DFT results

compound, space group, system, theory, volume [Å³/atom], expt.
Ti4GaC2, "Cmcm, No. 63", -, r2SCAN+rVV10, 12.9, -
Ca4MnTiO8, "P-1, No. 2", -, r2SCAN+U, 11.9, -
Ag2GeSeS2, "Cmc21, No. 36", -, HSE06+D3, 22.6, -
Ga5As3Se3, "Pmm2, No. 25", -, r2SCAN, 24.0, -
Li2MgGeTe4, I-4, -, HSE06, 31.3, -
Gd2S3-type Sc2O3, Pnma, no spin, r2SCAN, 10.3, "Sc2O3 (Ia-3): volume 11.89 Å³/atom (296 K, diffraction)"
MgPb3, "P-6m2, No. 187", -, r2SCAN, 28.9, -
BeAl2Te4, "I-4, No. 82", -, HSE06, 28.9, -